Calculated properties

DFT-LDA run on InVO4 (Cmcm) finished: volume per atom = 13.1 Å^3/atom [experiment: volume 13.53 Å³/atom (diffraction)]
HSE run on RbKHfCl6 (I-4) finished: calculated minimum direct band gap = 5.662 eV
r2SCANh run on Ru2 S6 Sr1 (P-31m, trigonal) finished: calculated E_g = 0.45 eV
GGA-PBEsol run on CsKInBi (R3m), at 1 GPa finished: electron effective mass = 0.42 m_0
r²SCAN run on BaSnO3 (R-3m) finished: volume per atom = 15.4 Å^3/atom [experiment: BaSnO3 (Pm-3m): volume 13.87 Å³/atom (diffraction)]
r2SCAN+D3(BJ) run on Cs3 F1 H2 (P-3m1, trigonal) finished: volume per atom = 29.7 Å^3/atom
r2SCAN+D3(BJ)-ATM run on La1 Y4 (Cmmm, orthorhombic) finished: volume per atom = 33.5 Å^3/atom
r²SCAN run on GaB4Sb3P2 (R3m) finished: density of electronic states g(E) within roughly 0.2 eV on either side of the Fermi level = 0.195 states/eV per atom
optPBE-vdW run on ZnAlNSe (R3m) (remark: without LO-TO splitting) finished: highest phonon wavenumber at q = 0 (without LO–TO splitting) = 505 cm-1
GGA-PBEsol run on Cu1 F6 Rb1 (R-3, rhombohedral) finished: min. optical phonon freq. at Γ (imag. as negative) = 61.98 cm-1
MACE-MPA-0 (machine-learned potential) run on Fe2 Pt7 (P-31m, trigonal) finished: volume per atom = 15.0 Å^3/atom
optPBE-vdW run on Al1 C1 Ni2 Ru1 (P4/mmm, tetragonal) finished: density of electronic states g(E) within roughly 0.2 eV on either side of the Fermi level = 0.520 states/eV per atom
PET-OMat-S (machine-learned potential) run on CrMn8 (I4/mmm) finished: incompressibility = 125 GPa
r2SCAN+SOC run on Si3 W5 (I4/mcm, tetragonal) finished: calculated E_g = 0.00 eV [experiment: band gap 0 eV (a metal, no gap)]
GGA-PBEsol run on Ti2Ir (Fd-3m), -1.2% biaxial strain in the (111) plane finished: volume per atom = 15.9 Å^3/atom
GGA-PBEsol run on Hf1 La2 Mg1 O6 (R-3, rhombohedral) finished: min. optical phonon freq. at Γ (imag. as negative) = -61.51 cm-1, mean high-frequency relative permittivity = 4.750, n_avg (long-wavelength limit, mean over directions) = 2.179, n_e − n_o = -0.102
r²SCAN run on ScI3 (P63/m) (remark: without LO-TO splitting) finished: highest phonon wavenumber at q = 0 (without LO–TO splitting) = 238 cm-1
BEEF-vdW run on Co1 Ga2 (Fddd, orthorhombic) finished: density of electronic states g(E) within roughly 0.4 eV on either side of the Fermi level = 0.634 states/eV per atom
DFT-LDA run on Ba1 Mn4 P4 Y1 (P4/mmm, tetragonal), at 4.5 gigapascals finished: density of electronic states g(E) within roughly 0.2 eV on either side of the Fermi level = 0.893 states/eV per atom, spin polarisation of the electronic states near the Fermi level = -13.10 %, maximum local spin moment = 0.335 Bohr magnetons
DD-r2SCANH run on La1 O3 Y1 (R-3, rhombohedral) finished: calculated minimum direct band gap = 6.813 eV
SevenNet-0 (machine-learned potential) run on Co2 Hf3 Zr2 (C2/m, monoclinic) finished: volume per atom = 19.0 Å^3/atom
GGA-PBEsol run on Ca2Ta2O7 (Fd-3m), -0.8% uniaxial strain along [111] finished: calculated E_g = 2.34 eV
GGA-PBEsol run on brownmillerite Sr2In2O5 (Ima2, orthorhombic), -0.8% biaxial strain parallel to (100) finished: volume per atom = 15.4 Å^3/atom [experiment: unstrained Sr2In2O5 (Ima2): volume 15.46 Å³/atom (diffraction)]
GGA-PBEsol run on Sn6GeSi3 (R3m), +3% biaxial strain in the (0001) plane finished: strain energy per atom = 15.15 meV atom⁻¹, average of the two in-plane principal stresses (tension taken as positive) = 2.848 GPa